1. AuInTe₂ (gold indium telluride), ultrathin sheet: PET-OMAD-S (machine-learned potential) (remark: without LO-TO splitting) maximum zone-center phonon frequency (no LO-TO splitting) 180 cm⁻¹
2. ordered AlIn₀.₅Ga₀.₅O₃ (P-3m1): DFT (PBEsol) (remark: without LO-TO splitting) maximum zone-center phonon frequency (no LO-TO splitting) 743 cm⁻¹
3. YHfNbAl (Pmm2): PET-OMat-S (machine-learned potential) (remark: without LO-TO splitting) maximum zone-center phonon frequency (no LO-TO splitting) 267 cm⁻¹
4. Hf4ZrTiSi2O16 (P-4m2): PET-OMat-S (machine-learned potential) (remark: without LO-TO splitting) maximum zone-center phonon frequency (no LO-TO splitting) 983 cm⁻¹
5. ZrN (zirconium nitride) (P6₃/mmc): SevenNet-l3i5 (machine-learned potential) (remark: without LO-TO splitting) maximum zone-center phonon frequency (no LO-TO splitting) 736 cm⁻¹
6. intermetallic Co₂FeTl (Fm-3m): SevenNet-l3i5 (machine-learned potential) (remark: without LO-TO splitting) maximum zone-center phonon frequency (no LO-TO splitting) 178 cm⁻¹
7. rock salt NbC, +2.4% biaxial strain parallel to (001): DFT (PBEsol) (remark: without LO-TO splitting) maximum zone-center phonon frequency (no LO-TO splitting) 565 cm⁻¹; vs lab value: unstrained NbC (Fm-3m): zone-centre TO phonon = 17 THz (zone-centre optical mode, TO and LO not distinguished)
8. Sr₂NbRuO₆ (strontium niobium ruthenium oxide) (I4/m): SevenNet-l3i5 (machine-learned potential) (remark: without LO-TO splitting) maximum zone-center phonon frequency (no LO-TO splitting) 728 cm⁻¹
9. In₆PAs₄Sb (P3m1): GFN1-xTB (tight binding) (remark: without LO-TO splitting) maximum zone-center phonon frequency (no LO-TO splitting) 334 cm⁻¹
10. ordered LiCd₀.₅Zn₀.₅F₃ (R3): SevenNet-l3i5 (machine-learned potential) (remark: without LO-TO splitting) maximum zone-center phonon frequency (no LO-TO splitting) 432 cm⁻¹
11. intermetallic Ni₃Al₄ (C2/m): DFT (PBEsol) (remark: without LO-TO splitting) maximum zone-center phonon frequency (no LO-TO splitting) 377 cm⁻¹
12. ordered Sn₀.₅Ge₀.₅S (Cm): DFT-LDA (remark: without LO-TO splitting) maximum zone-center phonon frequency (no LO-TO splitting) 239 cm⁻¹
13. CdZnSe2 (Pmc21), on the lattice of CdZnS2: Stillinger-Weber (force field) (remark: without LO-TO splitting) maximum zone-center phonon frequency (no LO-TO splitting) 358 cm⁻¹
14. TaWB₂ (tantalum tungsten boride) (R-3m): PET-OMAD-S (machine-learned potential) (remark: without LO-TO splitting) maximum zone-center phonon frequency (no LO-TO splitting) 689 cm⁻¹
15. Zn3SeTe2 (Cmc21): Stillinger-Weber (force field) (remark: without LO-TO splitting) maximum zone-center phonon frequency (no LO-TO splitting) 312 cm⁻¹
16. stage-1 LiC₆, (0001) in-plane biaxial strain of +3%, no out-of-plane cell relaxation: DFT (PBEsol) (remark: without LO-TO splitting) maximum zone-center phonon frequency (no LO-TO splitting) 1234 cm⁻¹; vs lab value: unstrained LiC6 (P6/mmm): highest zone-centre phonon = 1595 cm⁻¹ (Raman)
17. FeC₂N₂Te₂ (C2/m): DFT-LDA (remark: without LO-TO splitting) maximum zone-center phonon frequency (no LO-TO splitting) 2084 cm⁻¹
18. diamond-cubic Sn, at 3 gigapascals: DFT-LDA (remark: without LO-TO splitting) maximum zone-center phonon frequency (no LO-TO splitting) 203 cm⁻¹; vs lab value: Sn (diamond cubic (alpha-Sn), Fd-3m): highest zone-centre phonon = 198 cm⁻¹ (film, 300 K, Raman spectroscopy)
19. CdBr2, sheet: DFT (PBEsol) (remark: without LO-TO splitting) maximum zone-center phonon frequency (no LO-TO splitting) 178 cm⁻¹
20. ordered Cs₀.₅Rb₀.₅Cl (P-3m1): DFT (PBE) (remark: without LO-TO splitting) maximum zone-center phonon frequency (no LO-TO splitting) 138 cm⁻¹
21. 1T-HfSe₂ (P-3m1): r2SCAN+rVV10 (remark: without LO-TO splitting) maximum zone-center phonon frequency (no LO-TO splitting) 222 cm⁻¹
22. NiAs₂ (nickel arsenide) (C2/c): DFT (PBE) (remark: without LO-TO splitting) maximum zone-center phonon frequency (no LO-TO splitting) 308 cm⁻¹
23. tetragonal PbTiO₃ (P4mm): SCAN (remark: doubtful: it relaxed to a cell whose proportions differ from the given one's by over 8%; without LO-TO splitting) maximum zone-center phonon frequency (no LO-TO splitting) 687 cm⁻¹; vs lab value: highest zone-centre phonon = 794 cm⁻¹ (tetragonal, single crystal, A1(LO3) mode, Raman)
24. intermetallic Co₂PdFe (P2₁/m): MACE-MPA-0 (machine-learned potential) (remark: without LO-TO splitting) maximum zone-center phonon frequency (no LO-TO splitting) 222 cm⁻¹